C4H4O2N2 (P21/c): theory against experiment

Volume
- calculated, r2SCAN+rVV10: 9.18 Å³/atom
- lab: 9.50 Å³/atom (diffraction)
- lab: 9.65 Å³/atom (293 K, diffraction)
- lab: 9.73 Å³/atom (293 K, diffraction)